Simulation summary

compound, space group, case, functional, remark, result, measured
W4Mo3Te6S8, P-3, -, r2SCAN meta-GGA, -, r2SCAN electronic dielectric constant 12.84, -
KIn5Te6, P-3m1, spin-orbit: if heavy, "the bands' velocities (r2SCAN, with PBEsol's spin-orbit correction)", -, "r²SCAN intraband plasma frequency with spin-orbit coupling correction, if any 3.75 eV", -
PaCu3, Pmmn, -, r2SCAN meta-GGA, -, total magnetic moment per atom 0.00 μB per atom, -
BaV4O9, P4/n, -, r2SCAN+U, -, modulus of rigidity (G) 33 GPa; elastic modulus 81 GPa, -
KCuSe4, P213, -, r2SCAN meta-GGA, -, density ρ 3.73 g/cm^3; energy relative to competing phases 70 meV/atom; crystal binding energy relative to isolated atoms 2.89 eV/atom, -
LaAl2N3, Cmc2_1, -, r2SCAN+rVV10, -, modulus of rigidity (G) 73 GPa; elastic modulus 191 GPa, -
Ge19S22, Amm2, -, HSE06 hybrid DFT, -, calculated E_gap 1.41 eV, -
MgRhB, Pnma, -, r2SCAN meta-GGA, -, density ρ 6.22 g/cm^3; energy relative to competing phases 120 meV/atom; crystal binding energy relative to isolated atoms 4.83 eV/atom; electronic DOS g(E_F) 0.26 per eV per atom, -
CaGe3Se4, P1, -, B3LYP, -, average volume per atom 27.2 Å^3/atom, -
Ca2OBr2, P21/m, -, r2SCAN meta-GGA, -, ΔH_f -2.65 eV/atom, -
CaV4O11, C2/m, -, r2SCAN meta-GGA, -, bulk elastic modulus 67 GPa, -
ErScZr2Ru4(110), P4/mmm, -, r2SCAN meta-GGA, -, surface energy 2.20 J m-2, -
Ba3Al2Sb4, Pnnm, temperature: 300, r2SCAN meta-GGA, -, "largest principal value of the r2SCAN BTE lattice thermal conductivity tensor at 300 K 2.89 W/(m K); mean κ_lat at 300 K with no phonon–isotope scattering (r2SCAN phonon BTE) 2.01 W/(m K); four-phonon contribution to the total scattering rate of heat-carrying phonons at 300 K (BTE, r2SCAN) 6.7 %; cutoff MFP giving half of the total lattice thermal conductivity at 300 K by the BTE with the r2SCAN meta-GGA 24.2 nm; κ_L along a at 300 K (BTE, r2SCAN) 1.37 W/(m K); lattice thermal cond. κ_latt ∥ b (T = 300 K, r2SCAN, Boltzmann eq.) 1.74 W/(m K)", -
TlPbF3, Pm-3m, -, r2SCAN+rVV10, -, modulus of rigidity (G) 14 GPa; elastic modulus 38 GPa, -
Ti2InN, R-3m, -, r2SCAN meta-GGA, -, charge-current spin polarization P_j (majority spin positive) 0.00 %; lowest intraband plasma frequency over all polarization directions 3.26 eV; max. eigenvalue of the ω_p tensor 3.58 eV; resistivity × mean free path (ρλ) 16.7 10⁻¹⁶ Ω m²; resistivity times electron mean free path along the axis where the product is smallest 14.4 10⁻¹⁶ Ω m²; ρ_0λ along the worst transport axis 18.1 10⁻¹⁶ Ω m², -
V2Mo2O11, R-3m, -, "r2SCAN, of the electrons alone, at long wavelengths", -, Δn 0.382; refractive index 2.718, -
WO3, P6, -, HSE06 hybrid DFT, with a line 86% as strong at 71 cm⁻¹, wavenumber of the strongest Raman band above 50 cm⁻¹ at the HSE06 level 646 cm^-1, -
Mg4W3Mo3O16, P3m1, compare: mixture, RPBE, -, volume calculated with the RPBE functional 11.58 Å^3/atom; ΔE_f (RPBE) -2.053 eV/atom, -
Gd2MgBe2Si2O10, P2_1/c, temperature: 300, Boltzmann equation in r2SCAN, -, average phonon linewidth-to-frequency ratio at 300 K from the Boltzmann transport equation with r2SCAN 1.37 %; off-diagonal share of the lattice thermal conductivity at 300 K from r2SCAN Boltzmann transport 9.61 %, -
CuWO4, P-1, -, r2SCAN+U, -, bulk elastic modulus 60 GPa, "CuWO4 (triclinic cuproscheelite, P-1): bulk modulus = 139 GPa (high-pressure powder x-ray diffraction)"
ScNiAs, F-43m, -, r2SCAN meta-GGA, -, density ρ 6.10 g/cm^3; energy relative to competing phases 7 meV/atom; crystal binding energy relative to isolated atoms 4.93 eV/atom, -
ZrTa2S6, C2/m, -, r2SCAN+rVV10, -, calculated E_gap 0.00 eV, -
SrY5P2S4, P-3m1, "wavelength: 633, thickness: 10", DFT (PBEsol), -, polarised reflectance contrast ΔR at 633 nm 4 points; mean absorption cross section per unit volume of a small sphere in water at wavelengths from 400 to 700 nm 10.6 μm² per μm³; mean absorption cross section per unit volume of a small sphere in water at wavelengths from 700 to 1350 nm 29.3 μm² per μm³; imaginary part of the interband dielectric function averaged over 800–2500 nm 13.3, -
CaN2, R-3m, -, vdW-DF3-opt2, -, total magnetic moment per atom 0.00 μB per atom, -
CdZnSi2P4, I-4, -, HSE06 hybrid DFT, -, average volume per atom 20.1 Å^3/atom, -
Ba4CaTiNb2O12, Cm, -, "r2SCAN with the gap of HSE06, with independent particles", -, optical constant k of the film at 193 nm 1.24; index of refraction of the film at 193 nm 2.27, -
Bi2MoO6, Pca21, -, "a photodiode's simulation (drift-diffusion, with HSE06's gap and AMSET on r2SCAN's bands)", "for evenly absorbed light, since the calculation absorbs none", photodiode f_3dB 2.71 GHz; saturation photocurrent per unit area 3750.7 A/cm², -
RbSrAsO3, P2_13, "temperature: 300, mass of: Rb, mass: 132.9", "Boltzmann equation in r2SCAN, with Rb's mass set to 132.9", -, "κ_l,avg (300 K, BTE, r2SCAN, mass of one element modified) 0.69 W/(m K); largest eigenvalue of κ_lat (r2SCAN, phonon BTE, T = 300 K, one element's mass altered) 0.69 W/(m K); κ_lat along the lowest-conductivity axis (T = 300 K, BTE, r²SCAN, mass of one atomic species changed) 0.69 W/(m K); κ_lat anisotropy ratio (max/min) at 300 K from the r2SCAN phonon BTE with mass substitution on a single element 1.00; direction-averaged κ_L at 300 K without isotope scattering (r2SCAN phonon BTE, modified atomic mass for one element) 0.69 W/(m K); mean phonon Γ/ω at 300 K (r2SCAN BTE, atomic mass of one species altered) 5.36 %", -
ZnSiN2, I-42d, -, r2SCAN meta-GGA, -, density ρ 4.93 g/cm^3; energy relative to competing phases 7 meV/atom; crystal binding energy relative to isolated atoms 4.89 eV/atom, -
LaBiO2S, Cmcm, -, HSE06 hybrid DFT, -, ΔH_f -2.10 eV/atom, -
BS, P-3m1, -, HSE06 hybrid DFT, -, calculated minimum direct band gap 4.30 eV, -
Au2Zn3, Fdd2, start: r²SCAN, G0W0@r2SCAN, -, "hot-electron lifetime at 2 eV (G0W0) 15.5 fs; electron IMFP at 2 eV (G0W0) 16.8 nm; G0W0 hole lifetime at 2 eV 19.8 fs; hole λ_inel (2 eV, G₀W₀) 18.9 nm; electron IMFP at 5 eV (G0W0) 4.0 nm", -